| crystal | symmetry | case | expt. | theory | remark | volume [Å³ per atom] |
|---|---|---|---|---|---|---|
| tetragonal Ti₃CoRh₂ | P4/mmm | - | - | r²SCAN | - | 14.3 |
| orthorhombic Nb₃AsP₂ | Fdd2 | - | - | r2SCAN+SOC | - | 16.5 |
| trigonal Cd₃Zn₃SeTe₅ | P3m1 | at 0.5 GPa | - | r2SCAN0 | - | 30.3 |
| trigonal CdZn₂S₃ | P31m | - | - | r²SCAN | - | 21.4 |
| hexagonal ZrPdP | P-62m | - | - | r2SCAN+rVV10 | - | 15.9 |
| orthorhombic BaMg₂Se₂S | Imm2 | - | - | GGA-PBEsol | - | 24.6 |
| orthorhombic BaYZn₄ | Immm | - | - | GGA-PBEsol | - | 22.8 |
| monoclinic Cd₃AsBr₃ | Pm | - | - | r²SCAN | - | 34.4 |
| β-Ga₂O₃ | C2/m | biaxial ε_∥ = +3%, (010) plane | unstrained Ga2O3 (C2/m): volume 10.44 Å³/atom (273 K, diffraction) | GGA-PBEsol | - | 11.0 |
| hexagonal BaPt₃Ge₂ | P6/mmm | - | - | PET-OMat-S (machine-learned potential) | doubtful: it relaxed to a cell whose proportions differ from the given one's by over 8% | 20.0 |
| rhombohedral BaBiO3 | R-3 | - | volume 16.52 Å³/atom (diffraction) | rMS-RPBEl | - | 17.1 |
| hexagonal VSn | P6/mmm | - | - | vdW-DF3-opt2 | - | 19.6 |
| orthorhombic VCrPt₄ | Pmmm | +3% strain applied along the [010] axis | - | HSE | doubtful: the cells may be in different spin or electronic states, so their differences needn't come from the stated change | 15.0 |
| trigonal MnSnTaS₆ | P3m1 | - | - | optPBE-vdW | - | 21.1 |
| hexagonal CdTe | - | biaxial ε_∥ = +3%, (11-20) plane | unstrained CdTe (F-43m): volume 34.01 Å³/atom (diffraction) | SevenNet-l3i5 (machine-learned potential) | - | 37.5 |
| In3Al2P4N | R3m | - | - | GFN1-xTB (tight binding) | - | 22.9 |
| HgCd3SeTe3 | P3m1 | - | - | r²SCAN | - | 33.7 |
| trigonal Zn₄STe₃ | P3m1 | - | - | PBEsol+D3(BJ) | - | 24.7 |
| orthorhombic W₂IrCo | Pmmm | - | - | r2SCAN+rVV10 | - | 13.9 |
| WMoSi2C4 | P3m1 | +2% uniaxial strain along [0001] | - | HSE | - | 11.5 |
| tetragonal CaPtSn₂Si | I4mm | - | - | r²SCAN | - | 22.6 |
| tetragonal Pd₂Ge | I4/mmm | - | - | r²SCAN | - | 16.4 |
| rhombohedral CaBi₂HfO₆ | R3 | biaxial ε_∥ = -2.4%, (0001) plane | - | MACE-MPA-0 (machine-learned potential) | - | 15.0 |
| tetragonal K₃InBr₄ | I4/mmm | biaxial ε_∥ = +3.6%, (001) plane | - | r2SCAN+SOC | - | 38.4 |
| monoclinic PbZn₃TeS₃ | Pm | - | - | HSE | - | 24.7 |
| tetragonal Au₂Zn | I4/mmm | - | - | HSE | - | 16.4 |
| Mg3RhCu2 | P4/mmm | - | - | HSE | - | 15.4 |
| monoclinic Mg₂HfTiN₄ | P2/m | +1.5% strain applied along the [001] axis | - | HSE | - | 10.5 |
| orthorhombic ScAlGa | Cmcm | - | - | rSCAN | - | 18.1 |
| RbCa2Cl5 | Immm | at 1.5 GPa | - | SCAN+rVV10 | - | 25.3 |
| trigonal MgCd₂STe₂ | P3m1 | - | - | PBEsol+SOC | - | 30.2 |
| orthorhombic Zr₂TiCo₆Sn₃ | Immm | - | - | BEEF-vdW | - | 15.2 |